Computed values

Formula, Symmetry, Method, Atomic volume [Å³ per atom], experiment
Ir2Mn4O9, P-3c1, PBE+U, 11, -
beta-silver iodide, P63mc, DFT (LDA), 32, volume 34.03 Å³/atom (diffraction)
lithium scandium tetrafluoride, R-3m, DFT-r2SCAN, 11, -
tungsten digermanide, I4/mmm, r2SCAN+D3(BJ), 15, -